First-principles data

| formula | symmetry | system | functional | remark | result | experimental value |
|---|---|---|---|---|---|---|
| SbN$_9$ | R$\bar{3}$ | - | r²SCAN+rVV10 | - | cell volume per atom 14 A^3/atom | - |
| In3AsTe3 | Cm | - | r²SCAN+rVV10 | - | cell volume per atom 34 A^3/atom | - |
| (31$\bar{3}$)-oriented Mo$_5$Nb$_2$Ti$_5$ surface | C2/m | - | r2SCAN | - | specific surface energy 2.4 J/m² | - |
| MnCoGa | P4/nmm | - | r2SCAN | the magnetic order is undecided | net magnetization 0.3 μ_B/atom | - |
| Al$_5$AgSe$_8$ | P$\bar{4}$2m | - | r²SCAN+rVV10 | - | density 4.24 g/cm³; E$_{hull}$ (compound itself excluded from the hull) 14 meV atom⁻¹; cohesive energy E$_c$ 4.01 eV atom⁻¹ | - |
| Co$_7$Ti$_6$ | R$\bar{3}$m | - | a learned potential, on slabs that it relaxed and DFT didn't | - | Wulff-averaged surface energy from slabs optimized by a machine learning interatomic potential without DFT relaxation 2.68 J/m²; relative area of the predominant {hkl} family on the equilibrium crystal shape (ECS), from MLIP-optimized slabs without DFT reoptimization 9 %; Wulff shape flatness (MLIP-relaxed slabs, no DFT relaxation) 1.047; elongation of the Wulff polyhedron based on surface slabs relaxed by a machine-learned force field instead of DFT 1; equilibrium morphology sphericity (slabs optimised by ML potential, not by DFT) 0.99 | - |
| Ir$_2$Bi$_5$O$_{12}$ | C2/m | neutral O vacancy (V$_\text{O}$), O-rich limit | r²SCAN+rVV10 | - | E$_f$ 1.7 eV | - |
| InTeS2 | R-3m | - | r²SCAN+rVV10 | - | calculated VBM–CBM gap 0.0 eV | - |
| Pb$_3$Sc$_5$ | P6$_3$/mcm | - | PBEsol | - | density 7.46 g/cm³; E$_{hull}$ (compound itself excluded from the hull) -71 meV atom⁻¹; density of states at the Fermi level 0.69 per eV per atom | - |
| SrSiO$_3$ | P$\bar{1}$ | - | r²SCAN+rVV10 | - | cell volume per atom 14 A^3/atom | SrSiO3 (C2/c): volume = 14.87 Å³/atom (293 K, diffraction) |
| MgBr$_2$ | R$\bar{3}$m | - | r²SCAN+rVV10 | - | E$_f$ -1.7 eV atom⁻¹ | MgBr2 (CdI2 type, P-3m1): formation enthalpy = -123.7 kcal/mol, or -1.788 eV/atom (298 K) |
| KSb$_2$Se$_4$ | P$\bar{1}$ | - | r²SCAN+rVV10 | - | density 4.87 g/cm³; E$_{hull}$ (compound itself excluded from the hull) -3 meV atom⁻¹; cohesive energy E$_c$ 3.05 eV atom⁻¹ | - |